Calculated properties

Al₂BaH₂ [No. 164] by PET-OMAD-S (machine-learned potential) => GH 32.85 GPa, E_VRH 77.06 GPa, elastic constant C11 105.1 GPa, elastic constant C12 24.66 GPa, elastic constant C13 22.12 GPa, elastic constant C33 41.13 GPa
AsIn₃PSb [No. 8] by GGA-PBEsol => GH 25.71 GPa, E_VRH 66.52 GPa, Poisson's ratio (Voigt–Reuss–Hill average) 0.294, Vickers hardness (empirical model) 3.882 GPa, longitudinal wave velocity of the polycrystalline aggregate 4.028 km/s, polycrystalline shear wave velocity 2.177 km/s
β-Ga₂O₃ [No. 12] by r²SCAN => GH 76.27 GPa, E_VRH 201.0 GPa, Poisson's ratio (Voigt–Reuss–Hill average) 0.318, longitudinal wave velocity of the polycrystalline aggregate 6.973 km/s, polycrystalline shear wave velocity 3.603 km/s, θD from the mean sound velocity 546.8 K; vs experimental value: shear modulus = 88 GPa (β, 298 K, Voigt average of measured single-crystal stiffnesses), Young's modulus = 209.3 GPa (single crystal, resonant ultrasound spectroscopy), Poisson's ratio = 0.295 (β, Voigt average from measured single-crystal stiffnesses), Debye temperature = 562 K (single crystal, from elastic constants measured by resonant ultrasound spectroscopy)
AuCa₂N [No. 166] by GGA-PBEsol => GH 32.14 GPa, E_VRH 82.15 GPa, elastic constant C11 106.8 GPa, elastic constant C12 36.38 GPa, elastic constant C13 39.72 GPa
AgGa3As2S2 [P-4m2] by GGA-PBEsol => GH 30.28 GPa, E_VRH 79.36 GPa, elastic constant C11 122.3 GPa, elastic constant C12 31.57 GPa, elastic constant C13 55.78 GPa
BaCuZn2 [R-3m] by PET-OMAD-S (machine-learned potential) => GH 18.21 GPa, E_VRH 48.33 GPa, elastic constant C11 106.2 GPa, elastic constant C12 43.46 GPa, elastic constant C13 17.18 GPa, elastic constant C33 69.44 GPa
TiW2Mo2C5 [P3m1] by MACE-MPA-0 (machine-learned potential) => GH 144.5 GPa, E_VRH 384.2 GPa, elastic constant C11 607.6 GPa, elastic constant C12 243.8 GPa, elastic constant C13 248.5 GPa, elastic constant C33 682.2 GPa
CdPb₄S₅ [No. 87] by PET-OMat-S (machine-learned potential) => GH 23.20 GPa, E_VRH 60.82 GPa, elastic constant C11 96.53 GPa, elastic constant C12 45.12 GPa, elastic constant C13 20.47 GPa, elastic constant C33 117.1 GPa
CrFeMn₂Ta₂ [No. 12] by PET-OMat-S (machine-learned potential) => GH 68.37 GPa, E_VRH 184.7 GPa, Poisson's ratio (Voigt–Reuss–Hill average) 0.351, longitudinal wave velocity of the polycrystalline aggregate 4.950 km/s, polycrystalline shear wave velocity 2.374 km/s, θD from the mean sound velocity 336.1 K
LiO₂RbZn [No. 156] by PET-OMAD-S (machine-learned potential) => GH 42.83 GPa, E_VRH 107.2 GPa, elastic constant C11 125.3 GPa, elastic constant C12 44.19 GPa, elastic constant C13 38.53 GPa, elastic constant C33 155.9 GPa
AgCu₃MgSn [No. 160] by PET-OMAD-S (machine-learned potential) => GH 41.91 GPa, E_VRH 110.1 GPa, elastic constant C11 161.1 GPa, elastic constant C12 69.07 GPa, elastic constant C13 69.00 GPa, elastic constant C33 151.5 GPa
AlInN₆Sc₄ [No. 156] by PET-OMAD-S (machine-learned potential) => GH 135.2 GPa, E_VRH 329.9 GPa, elastic constant C11 388.7 GPa, elastic constant C12 107.7 GPa, elastic constant C13 90.21 GPa, elastic constant C33 411.9 GPa